{"formula": "Al7PN2Sb4", "sg": "R3m", "xc": "r2SCAN", "volume [Å^3/atom]": 22}
{"formula": "C6F8O4", "sg": "P-1", "case": "at a pressure of 4.5 GPa", "xc": "r2SCAN+D3(BJ)", "volume [Å^3/atom]": 10}
{"formula": "Pt2Cu3Ga2", "sg": "R3m", "case": "-1.5% uniaxial strain along [0001]", "xc": "PBEsol", "volume [Å^3/atom]": 14}
{"formula": "Nb2Ir3Ru3", "sg": "P-3m1", "xc": "HSE06", "volume [Å^3/atom]": 14}
{"formula": "ordered GaP0.25As0.75", "sg": "Amm2", "xc": "PBEsol", "volume [Å^3/atom]": 22}
{"formula": "C3H5AuClN", "sg": "P21/m", "case": "at 0.5 GPa", "xc": "HSE06+D3(BJ)", "volume [Å^3/atom]": 12}
{"formula": "SrAuAs", "sg": "P-6m2", "xc": "TM", "volume [Å^3/atom]": 24}
{"formula": "Ta3TiC2Pb2", "sg": "P3m1", "xc": "r2SCAN+SOC", "volume [Å^3/atom]": 16}
{"formula": "Pt2Pd5", "sg": "C2/m", "xc": "MACE-MPA-0 (machine-learned potential)", "volume [Å^3/atom]": 15}
{"formula": "Zn3Al2S5Se", "sg": "R3", "xc": "r2SCAN", "volume [Å^3/atom]": 21}
{"formula": "BaB6", "sg": "Pm-3m", "xc": "HSE06", "volume [Å^3/atom]": 11, "experiment": "volume = 11.11 Å³/atom (diffraction)"}
{"formula": "AgInTe2", "sg": "I-42d", "case": "+1% biaxial strain in the (100) plane", "xc": "r2SCAN", "volume [Å^3/atom]": 34, "experiment": "unstrained AgInTe2 (I-42d): volume = 33.02 Å³/atom (diffraction)"}